CsS2Y in P63/mmc; DD-r²SCANH; theoretical min. direct gap 4.444 eV
TaIr in Pnma; r²SCAN; volume 16 A^3/atom; vs experiment: TaIr (Pmma): volume = 15.47 Å³/atom (diffraction)
AsCa2Cu2N in P-6m2; r²SCAN; E_f -0.5 eV atom⁻¹
Cu2HgSeSiTe3 in Cm; BLYP (remark: doubtful: it includes the strain energy of another functional's geometry); E_f -0.1 eV atom⁻¹
FePb2 in P42/mnm; HSE (remark: not the ground state; without LO-TO splitting); highest Γ-point phonon frequency 214 cm⁻¹
MoZn8 in I4/mmm; PET-OMat-S (machine-learned potential); volume 15 A^3/atom
FeV2 in P-3m1, 7.5 GPa; HISS; lowest optical-branch frequency at the BZ center (negative for an imaginary mode) 283.2 cm⁻¹
BiSSb3Te5 in Pm, [001] axis strained by +2.4%, remaining dimensions unchanged; r²SCAN+D3(BJ); avg. NN distance rNN 2.912 angstrom; shortest Bi–neighbor distance in the first coordination shell 2.951 angstrom; d_max from Bi to its first coordination shell 3.155 angstrom